Calculated properties

When TaSi2C3 (P6_3mc, hexagonal) is calculated with MS-PBEl, the energy of formation is 0.02 eV/atom.
We ran GW (G0W0 from r2SCAN) on magnesium aluminum oxide (MgAl2O4) (Cmcm, orthorhombic) and found that its calculated smallest direct gap is 8.306 eV.
When Nb5Cr intermetallic (Cmmm, orthorhombic) is calculated with DFT-r2SCAN, the lowest optical phonon at the zone centre (negative if imaginary) is 124.7 cm⁻¹.
We ran evGW0@r2SCAN on fluorite-type SrCl2 and found that its calculated smallest direct gap is 8.407 eV. Experiment gives it a band gap of 7.5 eV (Cl K and L2).